A (110)-oriented surface of cubic carbon (C) in Fd-3m (3.8-Å-thick slab passivated with hydrogen) was studied in HSE06, where its computed minimum vertical band gap equals 3.585 eV. Experiment gives bulk C (diamond, Fd-3m) a smallest direct gap of 7.12 eV (single crystal, 133 K, reflectance).

Within revPBE+D3(BJ), monoclinic Bi2Sb2S3Te2Se in Cm is found to have a computed minimum vertical band gap of 0.548 eV.

Within HSE03, CuPt-type AlInP2(11-20) surface (film thickness 8.0 Å) is found to have a computed minimum vertical band gap of 2.262 eV. Experiment gives In0.5Al0.5P (zincblende random alloy, F-43m) a smallest direct gap of 2.6 eV (film, low-temperature optical absorption).

rhombohedral SnGeSeTe(11-20) surface in R3m (film thickness 8.4 Å) was studied in r2SCAN, where its computed minimum vertical band gap equals 1.126 eV.

Within r2SCAN, the (010) surface of Ga3AsSb2 in Imm2 (6.3 Å film) is found to have a computed minimum vertical band gap of 0.776 eV.

Within PBE0@PBE, orthorhombic HfSr2O4(010) surface in Pbam (film thickness 5.2 Å) is found to have a computed minimum vertical band gap of 4.943 eV.

Within HSE06@PBE, a 2D sheet of trigonal HfSSe in P3m1 (layer count 3) is found to have a computed minimum vertical band gap of 2.508 eV.

cubic PtZrSi in F-43m was studied in HSE06@PBE, where its computed minimum vertical band gap equals 2.425 eV.